Calculated properties

| Compound | Space group | System | Method | Remark | Result | expt. |
|---|---|---|---|---|---|---|
| MoNTi(110) slab | I41md | 4.4 Å thick layer | PBE | - | work function 3.19 eV | - |
| ordered GaTe0.25Se0.5S0.25 | P3m1 | Se_S[0], vs. pure elements, 32 atoms/cell | RPBE | doubtful: it includes the strain energy of another functional's geometry | formation energy 0.13 eV | - |
| BiSSbTe2 | R3m | 2D sheet, 2 ML | PBE+D3(BJ) | - | mean nearest-neighbour distance 2.929 angstrom; thickness t measured between outermost atomic centres 16.93 angstrom; mean interlayer distance 9.713 angstrom | - |
| GeRb4S4 | P-43m | - | PBEsol | - | cell parameter a 6.563 angstrom; calculated density 3.189 g/cm^3; mean nearest-neighbour distance 2.692 angstrom; average distance between Ge and its 4 nearest neighbours 2.246 angstrom | - |
| dibismuth tritelluride | R-3m | 2D sheet, 2 ML | r²SCAN+D4 | - | valence band maximum below the vacuum level 5.09 eV | Bi2Te3 (R-3m): ionisation energy 5.3 eV (photoemission threshold) |
| zinc-blende ZnS(110) slab | F-43m | 3.8 Å thick layer | PBE0@PBE | - | EA 2.55 eV | electron affinity 3.8 eV ((110) face, photoemission ionisation energy minus band gap) |
| CdI2-type stannic selenide | - | 2D sheet, 2 ML | PBE+D3(BJ) | - | cleavage energy 0.37 J m-2 | - |
| NiPV | F-43m | - | PBE | - | density of states within about 0.2 eV of the Fermi energy 0.816 states/eV per atom; mean Fermi velocity ⟨vF⟩ 1.706 10⁵ m/s; spin polarization around the Fermi energy 64.25 %; maximum atom-resolved spin moment 1.663 μ_B | - |